First-principles data

PBE predicts that AlAs in R-3m has a volume of 18.7 Å³ per atom. Experimentally, AlAs (F-43m) has a volume of 22.67 Å³/atom (diffraction).

MACE-MPA-0 (machine-learned potential) gives bismuth tetroxide in P4$_2$/mnm, #136 (under 2 GPa) a volume of 15.6 Å³ per atom. Measurements on BiO2 (P21/m) at ambient pressure find a volume of 23.80 Å³/atom (298 K, diffraction).

r²SCAN gives In$_2$GaAlSb$_4$ in P-4m2, #115 (under uniaxial strain of +1% in the [001] direction) a volume of 32.2 Å³ per atom.

Stillinger-Weber (force field) predicts that Cd4SSe2Te in P3m1 (-1% biaxial strain in the (0001) plane) has a volume of 28.0 Å³ per atom.

Stillinger-Weber (force field) gives CdZn$_2$S$_3$ in I-4m2, #119 (-2% (001) biaxial strain) a volume of 20.9 Å³ per atom.

PBEsol predicts that LiNi3Cu3Sn in Amm2 (-1.6% biaxial strain in the (100) plane) has a volume of 11.9 Å³ per atom.

MACE-MPA-0 (machine-learned potential) predicts that Hf2NbO6 in P-3m1 (-3% biaxial strain in the (0001) plane) has a volume of 10.7 Å³ per atom.

PBEsol gives TiNb2MoC2 in Cm a volume of 13.1 Å³ per atom.

PBE predicts that D019 Fe3Ge in P63/mmc has a volume of 12.1 Å³ per atom. In the lab, Fe3Ge (P63/mmc) shows a volume of 12.21 Å³/atom (diffraction).

PBEsol gives Ta$_2$WMoC$_4$ in Amm2, #38 (+1.5% (010) biaxial strain) a volume of 11.0 Å³ per atom.

PBE predicts that GaAl$_2$Sb$_2$As in Imm2, #44 (+1.5% (001) biaxial strain) has a volume of 28.3 Å³ per atom.

PBE gives Sr$_2$NbTiO$_6$ in P4/mmm, #123 a volume of 12.9 Å³ per atom.

PBEsol predicts that HfSiC$_2$ in P3m1, #156 has a volume of 13.0 Å³ per atom.

PET-OMat-S (machine-learned potential) gives RuCo$_3$Si$_8$ in Cmmm, #65 (under 10 GPa) a volume of 12.8 Å³ per atom.

MACE-MPA-0 (machine-learned potential) predicts that Al$_3$PN$_2$ in Cmc2$_1$, #36 has a volume of 13.3 Å³ per atom.

PBE predicts that NbVO$_5$ in Cm, #8 (under 8 GPa) has a volume of 12.8 Å³ per atom.

r²SCAN gives BaPbNb$_2$O$_6$ in P4/mmm, #123 (ordered P4/mmm structure with 33% unlike-atom pairs) a volume of 13.6 Å³ per atom.

PET-OMat-S (machine-learned potential) gives HfCoNiSi$_2$ in I-4m2, #119 (+3.6% (110) biaxial strain) a volume of 14.1 Å³ per atom.

PBE+rVV10L gives Ta2NbW2C5 in R-3m (at 10 GPa) a volume of 10.6 Å³ per atom.

PET-OMAD-S+D3(BJ) (machine-learned potential) gives BaAlSiH in P3m1 a volume of 19.5 Å³ per atom.

PBEsol gives Sr$_2$Hg$_4$CdIn in R-3m, #166 a volume of 25.3 Å³ per atom.

LDA gives Sn$_3$HfTi$_2$O$_9$ in Cmmm, #65 (under 2 GPa) a volume of 12.2 Å³ per atom.

PBEsol gives Ag$_3$Cu$_3$Sn$_2$ in Pm, #6 (+1.5% (001) biaxial strain) a volume of 16.3 Å³ per atom.

r²SCAN predicts that LuCd3 in Fm-3m (at 3 GPa) has a volume of 21.2 Å³ per atom. When LuCd3 (Cmcm) at ambient pressure is measured, the volume is 22.39 Å³/atom (diffraction).

SevenNet-l3i5 (machine-learned potential) predicts that rutile stannic oxide in P4$_2$/mnm, #136 (+1% (001) biaxial strain) has a volume of 12.8 Å³ per atom. When unstrained SnO2 (P42/mnm) is measured, the volume is 11.91 Å³/atom (diffraction).

r²SCAN predicts that In$_3$P$_2$As in I-4m2, #119 (+0.8% (100) biaxial strain) has a volume of 26.9 Å³ per atom.

EAM (force field) gives FeCo$_2$Pd in P-6m2, #187 a volume of 12.3 Å³ per atom.

PBEsol predicts that CoNi$_3$Si$_8$ in Cmmm, #65 has a volume of 12.8 Å³ per atom.

PBE gives AuAlSbCl in R3m, #160 (under 1.5 GPa) a volume of 24.1 Å³ per atom.

r²SCAN gives sodium orthoantimonate in P-43n, #218 a volume of 14.9 Å³ per atom. Measurements on Na3SbO4 (P2/c) find a volume of 12.21 Å³/atom (diffraction).

PET-OMat-S (machine-learned potential) gives InGaAl2N4 in Pm a volume of 12.1 Å³ per atom.

PBEsol predicts that iron(II) chromite in Fd-3m, #227 (under uniaxial strain of +1% in the [110] direction) has a volume of 10.1 Å³ per atom. Measurements on unstrained FeCr2O4 (Fd-3m) find a volume of 10.50 Å³/atom (diffraction).